We ran r2SCAN+U on triclinic Na1 O10 V4 (P-1) and found that its theoretical Eg^dir is 0.67 eV. When orthorhombic Cu1 Dy1 S2 (Pnma) is calculated with GW (G0W0@r2SCAN) (remark: 4f levels left out), the theoretical Eg^dir is 2.84 eV. We ran hybrid DFT (HSE06) on rhombohedral Br3 O1 Rb6 (R-3c) and found that its theoretical Eg^dir is 0.89 eV. We ran hybrid DFT (HSE06) on monoclinic Na3 S6 V2 Zr1 (C2/m) and found that its theoretical Eg^dir is 1.26 eV. When Cu4SnP10 (R3m) is calculated with GW (G0W0@r2SCAN), the theoretical Eg^dir is 1.43 eV, the theoretical band gap with SOC is 0.98 eV and the theoretical direct gap Eg,dir with spin-orbit coupling included is 1.43 eV. We ran GW (G0W0@HSE06) on weberite-type Ag2Te2O7 and found that its theoretical Eg^dir is 1.46 eV. When orthorhombic Rb4 S10 U3 (Cmmm) is calculated with r2SCAN+rVV10, the theoretical Eg^dir is 0.72 eV. We ran hybrid DFT (HSE06) on triclinic Br7 K2 Mn2 (P-1) and found that its theoretical Eg^dir is 0.73 eV. We ran GW (G0W0@r2SCAN) on BaZnAsF (P4/nmm) and found that its theoretical Eg^dir is 1.33 eV. When trigonal Ca1 Cu2 S2 (P-3m1) is calculated with GW (G0W0@r2SCAN), the theoretical Eg^dir is 2.46 eV, the theoretical band gap with SOC is 2.45 eV and the theoretical direct gap Eg,dir with spin-orbit coupling included is 2.45 eV. We ran GW (G0W0@r2SCAN) on hexagonal lanthanum(III) oxide and found that its theoretical Eg^dir is 5.77 eV, its theoretical band gap with SOC is 5.57 eV and its theoretical direct gap Eg,dir with spin-orbit coupling included is 5.76 eV. Experiment gives it a band gap of 5.4 eV (single crystal, optical absorption edge). Experiment gives La2O3 (C-form, Ia-3) an optical gap of 5.6 eV (film, onset of strong absorption, UV absorption edge). When rhombohedral F6 Rb1 Te1 (R-3m) is calculated with hybrid DFT (HSE06), the theoretical Eg^dir is 1.59 eV and the theoretical band gap with SOC is 1.58 eV. We ran hybrid DFT (HSE06) on cubic Cl6 Cs2 Li1 Np1 (Fm-3m) and found that its theoretical Eg^dir is 3.75 eV. When brunogeierite (iron(II) orthogermanate) (on the r2SCAN+U structure) is calculated with LC-ωPBE, the theoretical Eg^dir is 7.98 eV. When Fe2GeO4 (Fd-3m) is measured, the optical gap is 2.3 eV (spinel, single crystal, approximate, optical absorption edge). We ran hybrid DFT (HSE06) on Rb2TcS3 (C2/m) and found that its theoretical Eg^dir is 1.01 eV. We ran G0W0@r2SCAN, plus r2SCAN's shift by spin-orbit coupling on chalcostibite copper antimony disulphide (Pnma) (on the r2SCAN+rVV10 structure) and found that its theoretical Eg^dir is 1.59 eV. Experiment gives it a smallest direct gap of 1.45 eV (powder, diffuse reflectance).